We ran r²SCAN on NbReSi (Ima2, orthorhombic) and found that its bulk modulus is 259 GPa.

When Ni5Ge3 (C2/c, monoclinic) is calculated with PBEsol, the bulk modulus is 183 GPa.

When rock-salt PbSe (Fm-3m) is calculated with r2SCAN+rVV10, the bulk modulus is 55 GPa. In experiments on PbSe (Fm-3m), the bulk modulus is 54 GPa (cubic, from elastic constants).

When GeSi7 (P-43m, cubic) is calculated with r2SCAN+rVV10, the bulk modulus is 96 GPa.

We ran r2SCAN+rVV10 on zinc telluride and found that its bulk modulus is 52 GPa. When it is measured, the bulk modulus is 51 GPa.

When ScPd (Pm-3m, cubic) is calculated with r2SCAN+rVV10, the bulk modulus is 126 GPa.

When AlTe (P63/mmc) is calculated with r2SCAN+rVV10, the bulk modulus is 25 GPa.

We ran r²SCAN on Sc6FeCu5 (Immm, orthorhombic) and found that its bulk modulus is 93 GPa.

When Ho2Re2C3 (C2/m, monoclinic) is calculated with r²SCAN, the bulk modulus is 188 GPa.

When ilmenite-type ZnGeO3 (R-3) is calculated with PBEsol, the bulk modulus is 185 GPa.

We ran r²SCAN on chalcopyrite CdGeP2 (I-42d) and found that its bulk modulus is 74 GPa.

When Ce3VO6 (R-3, rhombohedral) is calculated with r²SCAN, the bulk modulus is 116 GPa.

We ran r²SCAN on Ti4TaC4 (I4/m, tetragonal) and found that its bulk modulus is 227 GPa.

We ran r²SCAN on Ti2Tc3 (I4/mmm) and found that its bulk modulus is 234 GPa.

When Ca5Ge3 (I4/mcm, tetragonal) is calculated with r²SCAN, the bulk modulus is 42 GPa.

When SrBiO2I (Cmcm, orthorhombic) is calculated with r2SCAN+rVV10, the bulk modulus is 45 GPa.